Computed values

Compound & Symmetry & Case & Method & Remark & Result & lab value \\
\hline
MgIn2S4 & Imma & - & HSE06 & - & calculated smallest direct gap 2.04 eV & - \\
AlSi$_2$Tc$_2$ & I4/mmm, No. 139 & - & r2SCAN & - & calculated electronic band gap 0.00 eV & - \\
rock-salt MnO & Fm$\bar{3}$m, No. 225 & - & r2SCAN & - & electron effective mass 0.33 m_0 & - \\
NaLi2Au4 & I4/mmm & - & r2SCAN & - & atomic volume 17.9 Å3/atom & - \\
TlZrN2 & P63/mmc & - & r2SCAN & - & magnetic moment 0.00 Bohr magnetons per atom & - \\
Th2NiC2 & I4/mmm & - & r2SCAN & - & E$_f$ -0.46 eV/atom & - \\
MgCrO$_4$·5H$_2$O & P$\bar{1}$, No. 2 & - & a symmetry test for polarity (on r2SCAN+rVV10's structure) & - & intrinsic coercive field 0.0 MV/cm & - \\
Br$_4$Zr & I4/mmm, No. 139 & - & r2SCAN+rVV10 & - & atomic volume 31.2 Å3/atom & - \\
CdKRbS$_4$Si & I$\bar{4}$, No. 82 & wavelength: 1064 & at 1064 nm, r2SCAN carried to HSE06's gap by Miller's rule & - & maximum phase-matched d$_{eff}$ at 1064 nm 8.62 pm/V; phase-matched second-harmonic figure of merit d_eff²/n³ at a fundamental wavelength of 1064 nm 9.438 pm²/V²; powder SHG coefficient at 1064 nm 7.66 pm/V; largest second-harmonic d coefficient for all-parallel polarisations at a fundamental wavelength of 1064 nm 10.47 pm/V & - \\
AsLiO$_7$P$_2$ & P$\bar{1}$, No. 2 & - & r2SCAN & - & magnetic moment 0.00 Bohr magnetons per atom & - \\
KI2O5F & Pc & - & DD-r2SCANH with spin-orbit coupling & - & E$_g$^dir − E$_g$ (DD-r2SCANH) 0.04 eV & - \\
α-AlF$_3$ & R$\bar{3}$c, No. 167 & - & r2SCAN+rVV10 & - & E$_f$ -3.91 eV/atom & formation enthalpy -3.897 eV/atom (298 K) \\
Tb2CdO2Cl4 & P-3m1 & - & HSE06 & 4f levels left out & calculated electronic band gap 5.51 eV & - \\
Cl$_6$Pb$_2$Sn & P$\bar{6}$2m, No. 189 & - & r2SCAN+rVV10 & - & magnetic moment 0.00 Bohr magnetons per atom & - \\
LaPd$_2$Si$_2$ & I4/mmm, No. 139 & - & LDA & - & calculated electronic band gap 0.00 eV & band gap 0 eV (a metal, no gap) \\
Ge4HBr3·2H2O & P1 & - & r2SCAN+rVV10 & or more & electron effective mass in the heaviest direction 50 m_0 & - \\